Simulation summary

Compound	Space group	Case	Method	Bulk modulus [GPa]	experiment
CaCo2O4	Pmmn, orthorhombic	-	r2SCAN+U	164	-
Ti3SnV2S4	P-6m2, hexagonal	-	PBE	114	-
lithium iodide	C2/c, monoclinic	-	PBE	6	LiI (rocksalt, Fm-3m): bulk modulus 17.2 GPa (298 K, isothermal, from compiled compressibilities)
LaAu2GaGe	I4mm	-	r²SCAN	100	-
TaZnAl	Cmcm, orthorhombic	-	r²SCAN	169	-
Cr3Re2	I4/mmm, tetragonal	-	PBE	300	-
TlSnAs2	P3m1	-	r²SCAN	37	-
KBOS	Ima2, orthorhombic	-	r2SCAN+rVV10	19	-
half-Heusler HfCoBi	-	-	r²SCAN	136	-
Al3O3N	Ima2	-	r²SCAN	232	-
RuGaAl	P4/nmm, tetragonal	-	r²SCAN	183	-
BaSrS4	P4/nbm, tetragonal	-	r²SCAN	49	-
manganite (manganese(III) oxyhydroxide)	-	-	r2SCAN+rVV10	117	bulk modulus 91 GPa (powder, high-pressure X-ray diffraction to 10.1 GPa)
Zr2Fe3Si4	Cmce, orthorhombic	-	r²SCAN	149	-
MgMn(BO3)2	R-3	-	r2SCAN+U	161	-
CoPd2AuSn4	P2/m, monoclinic	-	r²SCAN	116	-
NaSbTeO6	R3	-	r²SCAN	56	-
RbMn2HTe2	P4/mmm, tetragonal	-	r2SCAN+rVV10	32	-
Na3Bi3O8	Pm	-	r²SCAN	68	-
TaFeGe	Amm2, orthorhombic	-	r²SCAN	190	-
Cs2LiVF6	I4/mmm	-	r2SCAN+rVV10	43	-
Fe2Se3S	P21, monoclinic	-	r2SCAN+rVV10	136	-
U2Os2C	P4/mmm, tetragonal	without spin polarization	r²SCAN	223	-
GdNiSn	Pnma, orthorhombic	-	r²SCAN	93	-
LiGa2Br6Cl	P21, monoclinic	-	r2SCAN+rVV10	10	-
Tm3Mg	Fm-3m, cubic	-	PBE	41	-
SrPtSi	P213	-	r²SCAN	88	-
PaFe	Cmcm	-	r²SCAN	145	-
tin triphosphide	R-3m, rhombohedral	-	r2SCAN+rVV10	52	-
Ti4VS5	P-6m2, hexagonal	-	r²SCAN	129	-
CeIrPt2	P4/mmm, tetragonal	-	r²SCAN	204	-
La2Al2I	P63/mmc	-	r²SCAN	50	-